Within r²SCAN, Hf3N4 in R-3m, rhombohedral is found to have a minimum optical phonon frequency ω_min at the Γ point (imaginary modes negative) of 58.70 cm-1, an isotropic average of the lattice thermal conductivity tensor at 300 K of 7.454 W/(m K), a κ_lat ⊥ c at 300 K of 8.283 W/(m K) and a mean phonon thermal conductivity κ_ph at 300 K, excluding phonon-isotope scattering of 7.473 W/(m K).
MgCdSSe in Pmm2 (-0.8% biaxial strain in the (010) plane) was studied in r²SCAN, where its strain energy equals 0.987 meV per atom and its mean in-plane stress σ_∥ (positive = tensile) equals -0.677 GPa.
Zr2CN4 in P-3m1 was studied in PBE0, where its calculated E_gap equals 3.8 eV.
Within r²SCAN, Cs2TeCl2Br4 in I4/mmm, tetragonal (cell parameters taken from Rb2TeCl2Br4) (remark: without LO-TO splitting) is found to have a highest-frequency Γ mode without LO–TO splitting of 258 cm-1.
Within r²SCAN+D3(BJ), In4SeS3 in Cm (+1% biaxial strain in the (100) plane, other dimensions held) is found to have an average distance from each atom to its closest neighbor of 2.549 Å, a distance from sulfur to the closest atom in its first coordination shell of 2.529 Å and a maximum first-shell S–neighbour separation r_max of 2.543 Å.
Li2TlAlSe4 in I-4 (-3% biaxial strain in the (001) plane) was studied in PBEsol, where its average volume per atom equals 24 Å³ per atom.
Within SOGGA, Ba2Rh in P-3m1, trigonal (cell parameters taken from Ba2Au) is found to have a calculated E_gap of 0.0 eV.
Within r²SCAN-L, SrMgCu2Ag2 in P-3m1, trigonal is found to have an enthalpy of formation of -0.1 eV per atom.
BaHgO2 in P63/mmc, hexagonal was studied in r²SCAN, where its minimum optical phonon frequency ω_min at the Γ point (imaginary modes negative) equals 18.52 cm-1, its average ε_∞ equals 3.424 and its static refractive index n(0) averaged over directions equals 1.850.
Within r²SCAN, Ga3AlP2As2 in Fmm2, orthorhombic is found to have a minimum optical phonon frequency ω_min at the Γ point (imaginary modes negative) of 98.72 cm-1, an average ε_∞ of 9.588 and a static refractive index n(0) averaged over directions of 3.096.
delafossite PdCoO2 in R-3m was studied in r²SCAN, where its phonon-limited basal-plane resistivity at 300 K equals 3.220 μΩ cm, its c-axis electron-phonon resistivity at 300 K equals 954.8 μΩ cm, its electron-phonon coupling constant λ equals 0.060 and its electron mean free path λ (300 K) equals 49.46 nm. Experiment gives it a resistivity of 3.1 μΩ cm (delafossite 3R, in the basal plane, 295 K, four-wire transport on focused-ion-beam-patterned crystal) and a resistivity of 1070 μΩ cm (single crystal, along c, 300 K).
Within WC, RbK2TlI4 in P2/m, monoclinic (remark: doubtful) is found to have a m_e* of 0.50 mₑ.
Within PBEsol, WRu3N4 in P3m1 is found to have a ρ of 10.38 g cm⁻³, an average distance from each atom to its closest neighbor of 1.996 Å, a cell length a of 2.798 Å, a c lattice constant of 12.82 Å and a mean bond length between the Ru site and its 4 nearest neighbours of 1.996 Å.
Within PBEsol, TiB in Pnma is found to have a θ_D from the mean sound velocity of 980.9 K. Experimentally, it has a Debye temperature of 662 K (calorimetric, traces of TiB2, low-temperature specific heat).
Within r²SCAN, In6Bi2SbTe2Se in Cm, monoclinic is found to have a ρ of 7.430 g cm⁻³, an average distance from each atom to its closest neighbor of 2.997 Å, a cell length a of 13.66 Å, a length of lattice vector b of 6.180 Å, a c lattice constant of 8.707 Å and a lattice angle β of the conventional cell of 108.1 °.
Within r²SCAN, Cd8S6SeTe in R3m, rhombohedral (+1% axial strain in the [0001] direction) is found to have a strain energy of 0.543 meV per atom and a uniaxial stress σ (positive in tension) of 0.656 GPa.
Within r²SCAN, RbScF2Cl2 in P4/mmm is found to have an ε(0) of 7.
SrCaRu2P2 in Imma, orthorhombic was studied in GAM, where its DOS within ~0.4 eV of E_F equals 0.527 states/eV per atom.
Within r²SCAN, In5AlN3P3 in P3m1, trigonal (shear strain of +1.8% between the [0001] and [1-100] directions) (remark: without LO-TO splitting) is found to have a highest-frequency Γ mode without LO–TO splitting of 699 cm-1.
Within HSE06+D3(BJ), ZnBiBr in Cmcm, orthorhombic is found to have a calculated E_gap of 0.5 eV.
TiNbCu3Al in Amm2, orthorhombic was studied in PBEsol, where its average volume per atom equals 14 Å³ per atom.
Within r²SCAN, Mg2Zn2S3Se in P3m1, trigonal (+2% axial strain in the [11-20] direction) is found to have a ⟨ε_⊥⟩ of -0.649 %.
Within LDA, SeTe2 in P1, triclinic ((001) plane strained biaxially by +1%, remaining dimensions unchanged) is found to have a minimum optical phonon frequency ω_min at the Γ point (imaginary modes negative) of 52.01 cm-1.
Within WC, GaAlNP in P2221, orthorhombic is found to have a DOS within ~0.2 eV of E_F of 0.079 states/eV per atom.
Within HSE06, SrAg2GaSi in I4mm, tetragonal is found to have an average volume per atom of 21 Å³ per atom.
Within optB86b-vdW, BaIrSiO6 in P312 is found to have a DOS within ~0.2 eV of E_F of 0.648 states/eV per atom, a spin polarization near the Fermi level of 28.37 % and a largest local spin magnetic moment μ_spin of 0.770 Bohr magnetons.
CaGa3Al in I4mm, tetragonal (at 2 GPa) was studied in AM05, where its DOS within ~0.2 eV of E_F equals 0.183 states/eV per atom.
Pb3SnO6 in R-3 (+2% uniaxial strain along [11-20]) was studied in PBEsol, where its calculated E_gap equals 0.8 eV.
InAl4P2Sb3 in R3m, rhombohedral (at 4 GPa) was studied in HSE06, where its calculated E_gap equals 1.1 eV.
Within LDA, chalcopyrite ZnSnP2 (+0.8% axial strain in the [001] direction) is found to have an average volume per atom of 22 Å³ per atom.
LaAl3 in Pm-3m was studied in PBEsol (remark: doubtful), where its DOS within ~0.2 eV of E_F equals 0.465 states/eV per atom and its mean magnitude of the group velocity on the Fermi surface equals 5.865 10⁵ m/s.
Within r²SCAN, YScAl4 in F-43m, cubic is found to have an average volume per atom of 19 Å³ per atom.